Calculated properties

ZrSiC2 (P3m1), neutral Si vacancy (site 2 of 2), 32-atom cell, from the pure elements by LDA (remark: doubtful: it includes the strain energy of another functional's geometry) → formation energy E<sub>f</sub> 5.88 eV
ordered Ta<sub>0.5</sub>Nb<sub>0.5</sub>C (#51), Vac<sub>Nb</sub><sup>0</sup>, 32-atom cell, chemical potentials of the pure elements by PBEsol → formation energy E<sub>f</sub> 5.34 eV
HfS<sub>2</sub>Se<sub>2</sub>Sn, 2D sheet by r²SCAN (remark: doubtful) → electronic density of states near the Fermi level (within about 0.4 eV) 0.072 states/eV per atom
ordered Sn<sub>0.5</sub>Ge<sub>0.5</sub> (#166), (0001) facet, H-terminated 14.3 Å slab by PBE → work function 4.55 eV
ZrTiSe4 (P2/m), sheet, 1 layer by PBE+D3(BJ) → energy of cleavage 0.50 J/m^2
AsGa<sub>3</sub>Sb<sub>2</sub> (#119), Sb<sub>Ga</sub><sup>0</sup> (next to 4 Sb), 30-atom cell, chemical potentials of the pure elements by PET-OMat-S (machine-learned potential) → formation energy E<sub>f</sub> 1.63 eV
S<sub>2</sub>Se<sub>4</sub>Zr<sub>3</sub> (#164), Vac<sub>Zr</sub><sup>0</sup> (next to 6 Se), 36-atom supercell by r2SCAN+D3(BJ) (remark: doubtful: the moment doesn't fit the electron count, so bands are partly filled on this k-mesh) → computed HOMO-LUMO gap 0.000 eV
MoS<sub>2</sub>Se<sub>2</sub>Ti (#156), Mo<sub>Ti</sub><sup>0</sup>, 24-atom supercell by r2SCAN+rVV10 → mean radial displacement of the defect's first coordination shell (positive outward) -0.013 angstrom, greatest distance moved by any host atom 0.036 angstrom
ordered Ba<sub>0.5</sub>Sr<sub>0.5</sub>Bi<sub>2</sub>O<sub>4</sub>, 2D sheet by HSEsol (remark: doubtful) → EA 1.87 eV
GaAl2Sb3 (P3m1), neutral Sb vacancy (next to 3 Al and 1 Ga), 24-atom cell by PW91 (remark: doubtful) → total spin moment per cell 0.216 μB, maximum site-projected spin moment 0.052 μB
Al<sub>2</sub>CuRu (#123), (110) facet, d<sub>slab</sub> = 8.7 Å by LDA → electronic density of states near the Fermi level (within about 0.2 eV) 0.439 states/eV per atom
MgO<sub>2</sub>Sn (#11), Sn<sub>i</sub><sup>0</sup>, 32-atom cell, chemical potentials of the pure elements by PBE+D3(BJ) (remark: doubtful: it includes the strain energy of another functional's geometry) → formation energy E<sub>f</sub> 2.17 eV
Al4AsP3 (P-43m) by PBEsol → electron band mass 0.29 mₑ
Fe2Te3S (Pm) by r²SCAN (remark: doubtful: it includes the strain energy of another functional's geometry) → formation energy per atom -0.08 eV atom⁻¹
ordered GaAs<sub>0.5</sub>Sb<sub>0.5</sub> (#156), (11-20) facet, d<sub>slab</sub> = 8.4 Å by PBE → specific surface energy 0.36 J/m^2
2H-SSeW, 2D sheet, 2 layers thick by r2SCAN+D3(BJ) (remark: doubtful) → EA 3.43 eV
VS2 (P-3m1), sheet, 2 layers by PBE+D3(BJ) → energy of cleavage 0.64 J/m^2
chalcopyrite copper aluminium diselenide by r2SCAN0 → computed widest gap in the density of states around E<sub>F</sub> 3.079 eV, computed HOMO-LUMO gap 3.079 eV; vs expt.: band gap = 2.65 eV
lithium nitride hydride (#88) by r²SCAN → a 4.818 angstrom, c-axis length 9.826 angstrom, density 1.245 g cm⁻³, mean NN distance 1.931 angstrom, min. internuclear distance 1.915 angstrom; vs expt.: a = 4.877, c = 9.877 Å (293 K, diffraction)
2H-copper(I) aluminate, (11-20) facet, d<sub>slab</sub> = 5.7 Å by PBEsol → specific surface energy 1.39 J/m^2
ordered Zn<sub>0.5</sub>Cd<sub>0.5</sub>S<sub>0.25</sub>Se<sub>0.25</sub>Te<sub>0.5</sub> (#6) by HSE03 → computed electronic band gap 0.92 eV
Ga3Te2Se (Cm), sheet, 2 layers by PBE+D3(BJ) → mean NN distance 2.522 angstrom, separation of the outermost nuclei along the surface normal 12.82 angstrom, mean interlayer d-spacing 7.271 angstrom
α-quartz silicon dioxide, (0001) facet, d<sub>slab</sub> = 9.2 Å by SCAN → EA 4.62 eV; vs expt.: SiO2 (amorphous): electron affinity = 0.9 eV (300 K, approximate)
gallium(III) arsenide (#164), As<sub>Ga</sub><sup>0</sup>, 36-atom supercell by PBE → electronic density of states near the Fermi level (within about 0.4 eV) 0.465 states/eV per atom